Simulation summary

compound, space group, system, functional, remark, result, experimental value
MoCo2Al3, P4/mmm, -, GGA-PBEsol, -, calculated energy gap 0.0 eV, -
Pb2HgSn3S6, C2/m, -, PET-MAD-S 1.6 (machine-learned potential), -, bulk modulus B 31 GPa, -
CsZnP, P-6m2, -0.8% uniaxial strain along [1-100], HSE, -, average transverse strain 0.150 %, -
FeIr2Zn, R-3m, spins tetrahedral, GGA-PBEsol, -, average nearest-neighbor distance ⟨dNN⟩ 2.589 Å, -
Li2CaGeSe4, I-42m, -, mBEEF, doubtful: it relaxed to a cell whose proportions differ from the given one's by over 8%, hole effective mass (harmonic mean over directions) 0.719 m_0, -
RhNiAgAl3, Amm2, -, DFT-LDA, doubtful: it includes the strain energy of another functional's geometry, formation enthalpy -0.6 eV/atom, -
bismuth sulfide, P21/m, -, r2SCAN+D4, -, threshold energy for strong absorption (10 per micrometer) 2.153 eV; reflectance R at λ = 589 nm 39.69 %; n(589 nm) 4.367; k at 589 nm 0.398; n(193 nm) 0.981; k at 193 nm 1.497, -
Pb2Si5C, P3m1, on the lattice of Sn2Si5C, HSE, -, density of electronic states g(E) within roughly 0.2 eV on either side of the Fermi level 0.193 states/eV per atom, -
InSc3STe5, Cm, -, r2SCAN+rVV10, -, formation enthalpy -1.3 eV/atom, -
Hg2SnSiAs4, Fmm2, -, r²SCAN, doubtful: it includes the strain energy of another functional's geometry, total energy with respect to the I-4-ordered phase 42.57 meV per atom, -
RuNi7Si8, Cm, -, revTPSS, -, calculated energy gap 0.0 eV, -
GaAlBi2, Cm, -, GGA-PBEsol, -, reflectance R at λ = 589 nm 41.30 %; n(589 nm) 3.629; k at 589 nm 1.817; n(193 nm) 0.699; k at 193 nm 2.001, -
La3Pd4Ag4, Immm, -, optB88-vdW, doubtful: it includes the strain energy of another functional's geometry, formation enthalpy -0.5 eV/atom, -
Pb2SnTi3O9, Cmmm, -, LAK, doubtful: it includes the strain energy of another functional's geometry, formation enthalpy -2.6 eV/atom, -
Mg2Ta2O7, C2/m, -, HSE, -, calculated Eg^dir 5.717 eV, -
wolframite indium niobate, -, +1% biaxial strain in the (001) plane, PET-MAD-S 1.6 (machine-learned potential), -, mean atomic volume 12 A^3/atom, unstrained InNbO4 (P2/c): volume = 11.96 Å³/atom (diffraction)
CsAuSe2, P4/mbm, at 1 GPa, HSE12, -, calculated energy gap 2.0 eV, -
Sr2NiO3F, P4/nmm, -, DFT-LDA, doubtful: it includes the strain energy of another functional's geometry, formation enthalpy -2.8 eV/atom, -
PbSnMgSe3, P21/m, -, r²SCAN, -, electron band mass 0.29 m_0, -
L12 UPb3, -, -, SevenNet-0 (machine-learned potential), -, modulus of rigidity (Hill average) 14.71 GPa; isotropic Young's modulus in the Voigt–Reuss–Hill (VRH) scheme 40.78 GPa; Poisson's ratio from the Hill-averaged bulk and shear moduli 0.386; longitudinal sound velocity vl (polycrystalline) 2.507 km/s; isotropic aggregate VS 1.081 km/s; Debye temperature ΘD from the average sound velocity 119.3 K, -
TiSnVS6, P-31c, -, r2SCAN+rVV10, -, calculated energy gap 0.0 eV, -
Ba3Ga4Ge2, C2/m, -, WC, -, density of electronic states g(E) within roughly 0.2 eV on either side of the Fermi level 0.423 states/eV per atom, -
Na2CdGeO4, I-4, -, GGA-PBEsol, -, formation enthalpy -1.6 eV/atom, -
cubic tungsten trioxide, -, at 5 GPa, HSE, doubtful, hole effective mass (harmonic mean over directions) 1.559 m_0, -